Compound  Space group  System  experimental value  Functional  Remark  Result
MgZr3  #139  (001)-plane biaxial strain: +1.5%  -  r2SCAN  -  a-axis length 4.505 Å; lattice constant c 9.022 Å; density ρ 5.406 g/cm3; ⟨dNN⟩ 3.185 Å; d_min(Mg–first shell) 3.185 Å; maximum first-shell Mg–neighbour separation r_max 3.187 Å
HfPdIn  #63  -  -  r2SCAN  -  a-axis length 4.440 Å; length of lattice vector b 11.42 Å; lattice constant c 4.495 Å; density ρ 11.65 g/cm3; ⟨dNN⟩ 2.790 Å
RbAsCl3F  #1  -  -  PBEsol  doubtful  a-axis length 5.114 Å; length of lattice vector b 5.241 Å; lattice constant c 7.891 Å; d_min(F–first shell) 1.763 Å; maximum first-shell F–neighbour separation r_max 1.763 Å
Sc2GeTe  #194  uniaxial [11-20] strain of +2.4%  -  r2SCAN  -  a-axis length 4.027 Å; lattice constant c 13.29 Å; density ρ 5.088 g/cm3; ⟨dNN⟩ 2.794 Å; d_min(Sc–first shell) 2.727 Å; maximum first-shell Sc–neighbour separation r_max 3.019 Å
γ-H2CdO2  -  -  b = 10.223 Å (X-ray diffraction, on the paper's own axes), density 4.81 g/cm³ (γ, monoclinic Im, powder, directly measured density, not X-ray)  r2SCAN  -  a-axis length 6.575 Å; length of lattice vector b 10.22 Å; lattice constant c 3.428 Å; density ρ 4.872 g/cm3; ⟨dNN⟩ 1.229 Å; cell angle beta (conventional cell) 120.0 °
SrLaAg2Ga2  #164  uniaxial [11-20] strain of +2.4%  -  r2SCAN  doubtful: the k-mesh, or the interpolation on it, may be too coarse  a-axis length 4.698 Å; lattice constant c 7.842 Å; maximum first-shell Sr–neighbour separation r_max 3.921 Å; mean strain normal to the load axis -1.393 %
PdNiP  #189  -  -  r2SCAN  -  a-axis length 5.973 Å; lattice constant c 3.634 Å; density ρ 8.700 g/cm3; ⟨dNN⟩ 2.330 Å; average bond length from Pd to its 11 closest atoms 2.665 Å
Ti2CuAg3  #187  (11-20)-plane biaxial strain: +1.5%  -  r2SCAN  -  a-axis length 4.594 Å; lattice constant c 5.406 Å; density ρ 8.234 g/cm3; ⟨dNN⟩ 2.608 Å; d_min(Cu–first shell) 2.625 Å; maximum first-shell Cu–neighbour separation r_max 2.997 Å
hexagonal magnesium boron nitride  -  (0001)-plane biaxial strain: +1.5%  Mg3BN3 (hexagonal, Mg3BN3(I), low-pressure phase, P63/mmc): density 2.4 g/cm³ (calculated from lattice parameters); unstrained Mg3BN3 (P63/mmc): a = 3.545, c = 16.035 Å (diffraction)  HSE06  -  a-axis length 3.586 Å; lattice constant c 15.90 Å; density ρ 2.357 g/cm3; ⟨dNN⟩ 1.737 Å; d_min(N–first shell) 1.338 Å; maximum first-shell N–neighbour separation r_max 2.071 Å
TiNbZn4  #216  -  -  r2SCAN  -  a-axis length 7.063 Å; density ρ 7.584 g/cm3; ⟨dNN⟩ 2.640 Å
InAl2PAs2  #44  at 4 GPa  -  PBEsol  -  a-axis length 3.997 Å; length of lattice vector b 11.93 Å; lattice constant c 5.639 Å; density ρ 4.317 g/cm3; ⟨dNN⟩ 2.383 Å; d_min(In–first shell) 2.500 Å
CdIn2GeSbAs3  #8  uniaxial [010] strain of +1.5%  -  r2SCAN  -  a-axis length 8.710 Å; length of lattice vector b 8.848 Å; lattice constant c 7.327 Å; density ρ 5.526 g/cm3; ⟨dNN⟩ 2.553 Å; d_min(Sb–first shell) 2.629 Å
NaH2N  #113  -  NaH2N (orthorhombic, Fddd): density 1.39 g/cm³  HSE06+D3  -  a-axis length 4.310 Å; density ρ 1.694 g/cm3; ⟨dNN⟩ 1.377 Å; d_min(N–first shell) 1.024 Å; maximum first-shell N–neighbour separation r_max 1.024 Å
La2Se  #36  -  -  r2SCAN  -  a-axis length 4.164 Å; length of lattice vector b 7.215 Å; lattice constant c 13.94 Å; density ρ 5.660 g/cm3; ⟨dNN⟩ 3.017 Å; average bond length from Se to its 6 closest atoms 3.019 Å
CaCu2O4  Pmna  -  -  r2SCAN  -  a-axis length 5.254 Å; length of lattice vector b 3.937 Å; lattice constant c 8.231 Å; density ρ 4.509 g/cm3; ⟨dNN⟩ 1.904 Å
chalcopyrite silver indium sulfide  -  -  a = 5.828, c = 11.19 Å (chalcopyrite, L.T., 298 K), density 5 g/cm³ (chalcopyrite, X-ray)  HSE06  -  a-axis length 5.915 Å; lattice constant c 11.35 Å; density ρ 4.797 g/cm3; ⟨dNN⟩ 2.502 Å; average bond length from In to its 4 closest atoms 2.476 Å
InAl5AsSb5  #156  -  -  HSE06  -  a-axis length 4.357 Å; lattice constant c 21.29 Å; density ρ 4.428 g/cm3; ⟨dNN⟩ 2.633 Å; d_min(Al–first shell) 2.457 Å; maximum first-shell Al–neighbour separation r_max 2.671 Å
WRu3Al2  #123  -  -  r2SCAN  -  a-axis length 3.015 Å; lattice constant c 9.116 Å; density ρ 10.84 g/cm3; ⟨dNN⟩ 2.598 Å; d_min(Al–first shell) 2.558 Å; maximum first-shell Al–neighbour separation r_max 3.145 Å
ordered In0.8Al0.2P0.2As0.8  #44  -  -  HSE06  -  a-axis length 4.225 Å; length of lattice vector b 4.225 Å; lattice constant c 29.93 Å; density ρ 5.079 g/cm3; ⟨dNN⟩ 2.569 Å; d_min(As–first shell) 2.495 Å
CdGaSbTe  #160  (0001)-plane biaxial strain: +1.5%  -  r2SCAN  -  a-axis length 4.512 Å; lattice constant c 22.15 Å; density ρ 5.504 g/cm3; ⟨dNN⟩ 2.719 Å; d_min(Te–first shell) 2.679 Å; maximum first-shell Te–neighbour separation r_max 2.835 Å
In6N5As  #157  -  -  r2SCAN  -  a-axis length 6.349 Å; lattice constant c 5.930 Å; density ρ 6.689 g/cm3; ⟨dNN⟩ 2.199 Å
AlB2-type MnB2  P6/mmm  -  a = 3.007, c = 3.037 Å (AlB2 type), density 5.3 g/cm³  r2SCAN  -  a-axis length 3.005 Å; lattice constant c 3.020 Å; density ρ 5.381 g/cm3; ⟨dNN⟩ 1.923 Å; d_min(Mn–first shell) 2.300 Å; maximum first-shell Mn–neighbour separation r_max 2.300 Å
SrPd2Al3  #191  -  -  r2SCAN  -  a-axis length 5.577 Å; lattice constant c 4.197 Å; density ρ 5.601 g/cm3; ⟨dNN⟩ 2.741 Å
InAlP2  P3m1  -  -  r2SCAN  -  a-axis length 4.008 Å; lattice constant c 6.609 Å; density ρ 3.680 g/cm3; ⟨dNN⟩ 2.415 Å; d_min(P–first shell) 2.364 Å; maximum first-shell P–neighbour separation r_max 2.559 Å